Calculated properties

Calculations on C₉Fe₃O₉Te₂ (P1̄, No. 2) with r2SCAN+rVV10 yield a cell parameter a of 6.853 Å, a length of lattice vector b of 9.169 Å, a cell parameter along the c axis of 12.90 Å, a ρ of 2.986 g cm⁻³, a mean nearest-neighbour (NN) spacing of 1.345 Å and a shortest Fe nearest-neighbour distance of 1.736 Å. As measured, C9Fe3O9Te2 (P-1) has a = 6.947 Å (crystal structure determination, on the paper's own axes).
Calculations on YLaH₂I₄ (C2/m, No. 12) with PET-OMat-S+D3(BJ) (machine-learned potential) (remark: without LO-TO splitting) yield an ω_max(Γ) of 968 1/cm.
Calculations on Sc₃BP₄ (R3m, No. 160) (on the lattice of Al3BP4) with HSE06 hybrid DFT yield a calculated band gap of 1.51 eV.
With BEEF-vdW, we obtain for Tl₂VF₄ (I4/mmm, No. 139) a N(E) within ~0.2 eV of EF of 0.248 states/eV per atom, a spin polarisation near the Fermi level of 82.99 % and a maximum atom-resolved spin moment of 2.615 μB.
With optB88-vdW, we obtain for SnCuPd₂ (P4/mmm, No. 123) (at 4 GPa) a lowest Γ-point phonon frequency excluding acoustic modes (imaginary reported as negative) of 87.79 1/cm.
Calculations on ZrCu₂BeS₄ (C2, No. 5) with PET-MAD-S 1.6 (machine-learned potential) yield a ΔE relative to the I4̄2m configuration of 3.048 meV per atom.
Calculations on Sc3IrZn2 (I4/mmm) (+2% biaxial strain in the (001) plane) with BEEF-vdW yield a N(E) within ~0.4 eV of EF of 0.633 states/eV per atom.
With rSCAN, we obtain for BiLiSr (P6̄m2, No. 187) (remark: doubtful: it includes the strain energy of another functional's geometry) a formation energy of -0.89 eV/atom.
Calculations on RhTiLiGe (F4̄3m, No. 216) with DFT-LDA (remark: without LO-TO splitting) yield an ω_max(Γ) of 443 1/cm.
With PET-OMat-S (machine-learned potential), we obtain for TiC (P6̄m2, No. 187) (on the lattice of MoC) a C11 of 385.1 GPa, a C12 of 174.7 GPa, a C13 of 131.5 GPa, a C33 of 506.3 GPa and a C44 of -17.67 GPa.
With HSE06+D3(BJ), we obtain for C₅H₁₆N₂O₁₀P₂ (P1̄, No. 2) (at 2 GPa) a calculated smallest direct gap of 5.698 eV.
Calculations on GeSc₂HfO₆ (P6̄m2, No. 187) (on the lattice of CdSc2HfO6) with HSE06 hybrid DFT (remark: doubtful) yield a calculated band gap of 0.32 eV.
With DFT (PBEsol), we obtain for ZnHg₂O₃ (Cmc2₁, No. 36) a Voigt–Reuss–Hill shear modulus of 11.59 GPa, an isotropic Young's modulus in the Voigt–Reuss–Hill (VRH) scheme of 33.55 GPa, a Hill-averaged Poisson ratio of 0.448 and a polycrystalline longitudinal sound velocity of 3.631 km s⁻¹.
Calculations on TiPtGeSi (P4mm, No. 99) with DFT-LDA yield a cell volume per atom of 14.8 Å³ per atom.
Calculations on Hf5AgIn4 (P4/mmm) with PET-OMat-S (machine-learned potential) yield a C44 of 71.32 GPa, a Hill-averaged Poisson ratio of 0.296, a polycrystalline longitudinal sound velocity of 3.736 km s⁻¹, an aggregate shear-wave velocity VS of 2.010 km s⁻¹ and a Debye characteristic temperature from elastic data of 241.3 K.
With r2SCAN meta-GGA, we obtain for Al₂CaAs₂ (R3̄m, No. 166) (+1.8% shear strain between [1-100] and [11-20]) a calculated band gap of 0.40 eV.
With DFT-LDA, we obtain for Ti₅Co₆Ta (Cmmm, No. 65) (at 5 GPa) a N(E) within ~0.4 eV of EF of 1.301 states/eV per atom and a maximum atom-resolved spin moment of 0.007 μB.
Calculations on Zn₃MgSe₃Te (R3m, No. 160) with DFT (PBEsol) yield a formation energy of -0.71 eV/atom.
With WC, we obtain for Nb₅Te₄ (I4/m, No. 87) (+3.38% shear strain between [001] and [100]) a N(E) within ~0.2 eV of EF of 0.620 states/eV per atom.
With BEEF-vdW, we obtain for SrCaTi4O8 (Amm2) (remark: doubtful: it includes the strain energy of another functional's geometry) a formation energy of -2.96 eV/atom.
With RPA@r2SCAN, we obtain for IrAg2CuAl4 (P3m1) a formation energy of -0.27 eV/atom.
Calculations on Al₃GaBP₅ (R3m, No. 160) (+1% biaxial strain in the (10-10) plane) with GW (G0W0 from PBEsol) yield a calculated band gap of 1.72 eV.
Calculations on KRuBi2O6 (R3) (-1.2% biaxial strain in the (0001) plane) with HSE06 hybrid DFT yield a total magnetic moment per atom of 0.30 μB per atom.
Calculations on SnCdCu₂SeTe₃ (Ama2, No. 40) with MACE-MPA-0 (machine-learned potential) yield a formation energy of -0.27 eV/atom.